We ran PBE on a Pt-on-Ru substitution in SiRu [P4/mmm, #123] (under -0.8% of biaxial strain in the (001) plane, 1 in 16) (remark: doubtful) and found that its density of states within about 0.4 eV of the Fermi level is 0.264 states/eV per atom.

We ran AM05 on TiNbAlC [P-6m2, #187] and found that its density of states within about 0.4 eV of the Fermi level is 0.346 states/eV per atom.

We ran r2SCAN+D3(BJ)-ATM on NbSnS4 [P2/m] and found that its density of states within about 0.4 eV of the Fermi level is 0.344 states/eV per atom.

We ran rev-vdW-DF2 on a Zr-on-Ti substitution in β-titanium trichloride [P6₃/mcm, #193] (25% Zr) and found that its density of states within about 0.4 eV of the Fermi level is 0.461 states/eV per atom.

When α-germanium is calculated with optB88-vdW, the density of states within about 0.4 eV of the Fermi level is 0.049 states/eV per atom.

When a neutral Pt vacancy defect in L11 PtCu (32-atom cell) is calculated with PBE, the density of states within about 0.4 eV of the Fermi level is 0.571 states/eV per atom.

Experiment gives CuCr2Se4 (Fd-3m) an ordered moment of 2.81 μB (for Cr, neutron diffraction). We ran PBEsol on spinel CuCr₂Se₄ and found that its density of states within about 0.4 eV of the Fermi level is 0.313 states/eV per atom, its spin polarisation near the Fermi level is 66.75 % and its largest spin moment on one atom is 3.042 μB.

We ran rSCAN on a neutral native N interstitial in rock-salt zirconium nitride (32-atom cell) and found that its density of states within about 0.4 eV of the Fermi level is 0.317 states/eV per atom.

When SnSi₂CGe₂ [P1, #1] is calculated with LAK, the density of states within about 0.4 eV of the Fermi level is 0.102 states/eV per atom.

We ran WC on CoCdSb4 [P21/c] and found that its density of states within about 0.4 eV of the Fermi level is 0.624 states/eV per atom, its shear modulus (Hill average) is 27.95 GPa, its Young's modulus (Hill average) is 75.13 GPa and its highest zone-centre vibration of the computed cell is 262.5 cm⁻¹.

When a neutral Ti vacancy defect in γ-TiCu (32-atom cell) is calculated with LDA, the density of states within about 0.4 eV of the Fermi level is 0.744 states/eV per atom.

We ran PBE on Ni₃PSn₂Cl [R3m, #160] and found that its density of states within about 0.4 eV of the Fermi level is 0.488 states/eV per atom.